DFT results

tetradymite-type Bi$_2$Se$_2$Te, two-dimensional crystal, 3 layers thick / HSE06@PBE / ionization energy 5.68 eV
(100)-oriented In$_2$GaTe$_3$ surface (Immm), 8.7-Å-thick slab / MACE-MPA-0 (machine-learned potential) / surface energy 0.19 J/m2
Si$_5$GeC$_4$ (Cm) / PBE / formation energy 0.55 eV/atom
Co$_2$NiSi$_6$ (I4/mmm) / SevenNet-l3i5 (machine-learned potential) / formation energy -0.47 eV/atom
TiOBr (titanium oxybromide) (Pmmn) / PBE+D3(BJ) / formation energy -2.25 eV/atom
(100)-oriented Zr$_4$CN surface (Cmmm), 7.6-Å-thick slab / optB86b-vdW (remark: doubtful: it includes the strain energy of another functional's geometry) / surface energy 2.43 J/m2
InGa$_5$Te$_6$ (Cm) / r2SCAN+D3(BJ) / lattice constant a 7.123 Å / lattice constant b 12.34 Å / lattice constant c 8.871 Å / density 5.434 g/cm³ / mean distance to the nearest neighbour 2.574 Å / β of the conventional cell 105.5 °
InBi2GaO6 (R3) / PBE+D3(BJ) / mean electron effective mass 1.68 m_e
In$_4$AlSb$_5$ (Cm) / SevenNet-l3i5 (machine-learned potential) / bulk modulus 38 GPa
MoTi (Pm-3m), (110) surface, 6.6 Å film / PBEsol / surface energy 2.33 J/m2
Tl$_3$AsSeS$_2$ (Cm) / PBEsol / mean electron effective mass 0.24 m_e
GaAl3P3As (Pmm2), Cd substituting for Ga, 1 in 4 / PBEsol / theoretical widest gap near the Fermi level 1.181 eV / theoretical gap between filled and empty levels 0.000 eV
NbSiC$_2$ (P6$_3$mc), $\mathrm{V_{Nb}}^{0}$, 32 atoms/cell / TPSS / density of states within about 0.4 eV of the Fermi level 0.315 states/eV per atom
VN (vanadium nitride) (P6$_3$/mmc) / r²SCAN / density of states within about 0.4 eV of the Fermi level 0.339 states/eV per atom
KCuBi$_2$O$_6$ (R32) / PBE (remark: doubtful) / density of states within about 0.4 eV of the Fermi level 0.433 states/eV per atom / spin polarisation near the Fermi level -13.13 %
CsHgBr$_3$ (Pm-3m) / PBEsol / highest zone-centre vibration of the computed cell 166.8 cm⁻¹
(11-20)-oriented FeNiTe$_2$ surface (P-3m1), 7.8-Å-thick slab / PBEsol (remark: doubtful) / surface energy 0.75 J/m2
ZrTiSi$_2$O$_8$ (P1) / PW91 / theoretical band gap 4.05 eV
(001)-oriented NaCl-type lutetium bismuthide surface, 6.1-Å-thick slab / PBEsol / surface energy 0.56 J/m2
Te2GeO6 (P21/c), (010) surface, 13.8 Å film / HSE06 / electron affinity 3.79 eV
Al$_2$GeSiO$_7$ (Cm) / PBE0@PBE / theoretical band gap 6.47 eV
Ag (silver), (001) face, 6.2-Å-thick slab / revPBE / theoretical band gap 0.00 eV; vs measured: bulk Ag (Fm-3m): band gap = 0 eV (a metal, no gap)
(0001)-oriented Li$_2$AgP surface (P6$_3$/mmc), 3.8-Å-thick slab / PBEsol / surface energy 0.58 J/m2
(11-20)-oriented SiSn surface (P6$_3$mc), film thickness: 4.2 Å, termination: H / MS2 (remark: doubtful: it includes the strain energy of another functional's geometry) / surface energy relative to the bulk and H2 molecules 0.195 J/m²
VNb$_2$TaO$_8$ (Cmm2), $\mathrm{v_{Nb}}^{0}$ (site 2 of 2), 24 atoms/cell / WC / density of states within about 0.4 eV of the Fermi level 0.280 states/eV per atom / spin polarisation near the Fermi level 55.91 % / net spin moment of the cell 2.998 μB / largest spin moment on one atom 1.073 μB
(010)-oriented CoFe surface (Amm2), 8.0-Å-thick slab / PBE / mean distance to the nearest neighbour 2.409 Å / distance between the film's outermost nuclei 6.130 Å / shortest distance between two atoms 2.367 Å
orthorhombic dicobalt silicide / SevenNet-0 (machine-learned potential) / volume 10.7 Å³/atom; vs measured: volume = 10.89 Å³/atom (diffraction)
Sc$_2$YAlO$_6$ (Cm), $\mathrm{Al_{Sc}}^{0}$ (site 2 of 2), 30-atom supercell, referenced to the pure elements / LDA (remark: doubtful: it includes the strain energy of another functional's geometry) / formation energy 1.79 eV
(010)-oriented NaLaNi$_2$O$_4$ surface (Amm2), 9.1-Å-thick slab / PBE / mean distance to the nearest neighbour 1.965 Å / distance between the film's outermost nuclei 7.600 Å / shortest distance between two atoms 1.835 Å
In$_5$PAs$_4$ (R3m), $\mathrm{Ge_{As}}$ (site 1 of 4), 6.25% Ge substitution / HSE03 / theoretical gap between filled and empty levels 0.000 eV
SnS2, As substituting for S in a sheet, 1 in 24 / MACE-MPA-0 (machine-learned potential) / substitution energy 1.49 eV
Fe$_3$Co$_2$Al (P4/mmm) / EAM (force field) / lowest optical phonon at the zone centre (negative if imaginary) 126.3 cm⁻¹